Computed values

ZnSiN2 in P3m1 by HSE06@PBE → calculated widest DOS gap near the Fermi level EF 2.088 eV, calculated ε(lowest unoccupied) − ε(highest occupied) 2.088 eV
P, 2D sheet by WC → electron affinity (EA) 4.15 eV
TiGaSb in Fdd2, (100) surface, 6.6 Å film by GGA-PBEsol → surface energy per unit area 1.41 J m-2
FeSe in P4/nmm by LDA (remark: doubtful) → electronic density of states near the Fermi level (within about 0.2 eV) 0.753 states/eV per atom, mean Fermi velocity ⟨vF⟩ 2.553 10⁵ m/s
LiMoC2 (11-20) in R-3m, 7.7 Å film by GGA-PBEsol → work function Φ 4.77 eV
K4HfCS6 in Imm2 by rSCAN → calculated minimum direct band gap 2.367 eV
TiMoAl6 in C2/m, (010) surface, 5.7 Å film by GGA-PBE → work function Φ 4.39 eV
GeSiO4 (010) in P21212, 7.0 Å film by GGA-PBEsol (remark: doubtful: it includes the strain energy of another functional's geometry) → surface energy per unit area 1.43 J m-2
rock salt PbS (110), 8.5 Å film by HSE → calculated minimum direct band gap 2.131 eV; vs experiment: bulk PbS (rocksalt, Fm-3m): smallest direct gap 0.41 eV (300 K, direct)
Co in Fm-3m by revPBE → electronic density of states near the Fermi level (within about 0.4 eV) 1.107 states/eV per atom, spin polarization ratio near the Fermi energy -74.99 %, maximum site-projected spin moment 1.777 μ_B; vs experiment: Co (cubic close-packed (fcc), nanocrystalline, Fm-3m): ordered moment 1.8 μB (film, 21.6 nm, for Co, 300 K, SQUID magnetometry)
HfSiO4 (010) in Cmmm, 13.0 Å film by r²SCAN → calculated minimum direct band gap 2.170 eV
Al3FeCo2Ni2 in I4mm by GGA-PBE → electronic density of states near the Fermi level (within about 0.4 eV) 0.561 states/eV per atom, spin polarization ratio near the Fermi energy -20.02 %, maximum site-projected spin moment 2.760 μ_B
Ge2Si7C in Cm by GGA-PBEsol → electronic density of states near the Fermi level (within about 0.4 eV) 0.076 states/eV per atom
In2ClBr in Amm2, 2D sheet, 2 layers by GLLB-SC → hole effective mass (harmonic mean over directions) 0.271 m0
Ga2PSb in P3m1 by GGA-PBE → electronic density of states near the Fermi level (within about 0.2 eV) 0.043 states/eV per atom
Y2Se3 in R-3m, 2D sheet, 2 layers by PBE+D3(BJ) → energy of cleavage 0.34 J m-2